First-principles data

1. LiClO4 [Pnma]: HSE ΔEf -0.56 eV atom⁻¹ [expt.: formation enthalpy -381 kJ/mol, or -0.6581 eV/atom (298.15 K)]
2. CaMn2O4 [Pbcm]: HSE06+D3 calculated bandgap 3.75 eV
3. M-type hexaferrite SrFe12O19: r²SCAN volume per atom 10.7 Å³/atom [expt.: volume 10.81 Å³/atom (293 K, diffraction)]
4. K2FeGe3Se8 [P21]: BLYP (remark: it relaxed far from the starting structure) a-axis lattice constant 7.774 angstrom, unit-cell edge length b 13.605 angstrom, unit-cell parameter c 18.574 angstrom, angle between the a and c axes 97.87 °
5. monoclinic potassium disilicate (K2Si2O5) [Cc, monoclinic]: PBE+D3 volume per atom 15.3 Å³/atom [expt.: volume 15.15 Å³/atom (150 K, diffraction)]
6. trigonal iron(II) bromide (FeBr2) [P-3m1, trigonal]: GGA-PBE volume per atom 29.1 Å³/atom [expt.: volume 25.63 Å³/atom (293 K, diffraction)]
7. monoclinic K2Sn2S5 [C2/c, monoclinic]: vdW-DF-cx a-axis lattice constant 11.040 angstrom, unit-cell edge length b 7.752 angstrom, unit-cell parameter c 11.597 angstrom, angle between the a and c axes 108.02 °
8. α-cobalt orthosilicate: BLYP spin moment of cobalt 2.46 μ_B [expt.: ordered moment 3.3 μB (orthorhombic, for Co, 4.2 K)]